DFT results

trigonal YHBrI (P$\bar{3}$m1, no. 164) was studied in r²SCAN+D3(BJ), where its volume per atom equals 24.3 Å3/atom.
rhombohedral Hg$_3$Be$_2$Te$_5$ (R$\bar{3}$m, no. 166) was studied in PBEsol, where its volume per atom equals 23.8 Å3/atom.
trigonal HfZr$_2$Se$_6$ (P$\bar{3}$1m, no. 162) (P$\bar{3}$1m-ordered, unlike-pair fraction 67%) was studied in PET-OMat-S+D3(BJ) (machine-learned potential), where its volume per atom equals 24.3 Å3/atom.
Measurements on unstrained NaAlSe2 (C2/c) find a volume of 24.88 Å³/atom (diffraction). Within HSE06, tetragonal NaAlSe$_2$ (I$\bar{4}$2d, no. 122) (+0.8% [110] uniaxial strain) is found to have a volume per atom of 26.4 Å3/atom.
orthorhombic La$_4$Ag$_5$Au (Amm2, no. 38) was studied in PET-MAD-S 1.6 (machine-learned potential), where its volume per atom equals 26.0 Å3/atom.
orthorhombic Zr$_2$MoGe$_6$ (C222, no. 21) was studied in LDA, where its volume per atom equals 16.3 Å3/atom.
Ir6Pt (C2/m) was studied in MS1, where its volume per atom equals 14.0 Å3/atom.
Within HSE06, SnAg3Au3In5 (P3m1) is found to have a volume per atom of 22.9 Å3/atom.
Within MACE-MPA-0 (machine-learned potential), K2SnF6 (P-3m1) is found to have a volume per atom of 16.7 Å3/atom.
ZnHg3TeSe3 (Cm) was studied in PET-OMat-S+D3(BJ) (machine-learned potential), where its volume per atom equals 29.1 Å3/atom.
Within r2SCAN, Hf3Al5 (Pmmm) is found to have a volume per atom of 17.8 Å3/atom.
Within r2SCAN, orthorhombic Zr$_2$CoSi$_2$ (Immm, no. 71) is found to have a volume per atom of 15.8 Å3/atom.
monoclinic K$_2$Na$_2$CuPdS$_4$ (Cm, no. 8) was studied in PBEsol, where its volume per atom equals 21.7 Å3/atom.
Within r2SCAN, hexagonal CdAu$_2$Ga (P6$_3$/mmc, no. 194) is found to have a volume per atom of 18.8 Å3/atom.
orthorhombic SmNdMn$_2$Ni$_8$ (Pmmm, no. 47) was studied in PBE, where its volume per atom equals 14.4 Å3/atom.
tetragonal ErSnO (P4/nmm, no. 129) was studied in r2SCAN, where its volume per atom equals 19.9 Å3/atom.